## Hf2Ag3B3 (Cmcm, orthorhombic)
DFT (r2SCAN) results
formation energy per atom: -0.60 eV/atom

## ZrNiGe half-Heusler
DFT (r2SCAN) results
formation energy per atom: -0.85 eV/atom

## Au2RuMoO6 (Pc, monoclinic)
DFT (r2SCAN) results
formation energy per atom: -1.10 eV/atom

## Au2Si3Bi (P-1, triclinic)
DFT (r2SCAN) results
volume: 21.5 Å3/atom

## BiMg3O5 (P63/mmc, hexagonal)
r²SCAN+rVV10 results
formation energy per atom: -2.20 eV/atom

## Co2FeAl(103) (P4/mmm, tetragonal)
DFT (r2SCAN) results
surface formation energy: 2.62 J m⁻²

## SrRuO3(O2) (C2/m, monoclinic)
DFT (r2SCAN) results
ρ: 4.31 g/cm³
signed distance to the hull of all other phases (positive above): 102 meV atom⁻¹
cohesive energy (E_coh): 4.64 eV/atom

## BaAl(BO3)F2 (P63/m, hexagonal)
hybrid DFT (HSE06) results
calculated energy band gap: 8.30 eV
experiment: BaAl(BO3)F2 (P-62c): optical gap = 7.52 eV (UV absorption edge)

## orthorhombic MnNiGe (Pnma, orthorhombic)
DFT (r2SCAN) results
−ΔE_rxn for N2 uptake: 1.50 eV per molecule
relative mass taken up as N2 in the first step: 5.0 %

## CaYNiF7 (P63mc)
r²SCAN+U results
ρ: 3.19 g/cm³
signed distance to the hull of all other phases (positive above): 194 meV atom⁻¹

## SrCaSi2F12 (R-3m, rhombohedral)
hybrid DFT (HSE06) results
calculated energy band gap: 10.05 eV

## Mn3CH (C2, monoclinic)
DFT (r2SCAN) results
ρ: 6.26 g/cm³
signed distance to the hull of all other phases (positive above): 77 meV atom⁻¹
cohesive energy (E_coh): 3.97 eV/atom
DOS(EF): 0.35 per eV per atom

## CsGa3Te8Cl12 (P1, triclinic), non-spin-polarized
r²SCAN+rVV10 results
formation energy per atom: -0.99 eV/atom

## Zn6FeGaO9(0001) (P63/mmc, hexagonal)
r²SCAN+U results
ionization potential (IP): 5.42 eV

## BaYNiO4 (Pmmm, orthorhombic)
r²SCAN+U results
volume: 13.2 Å3/atom

## VO2(M1) (P21/c), u: 2.9, bands: r2scan, kelvin: 600
r²SCAN+DMFT on the frontier bands at 600 K with U = 2.9 eV results
instantaneous local magnetic moment along one axis from DMFT on the frontier bands: 1 Bohr magnetons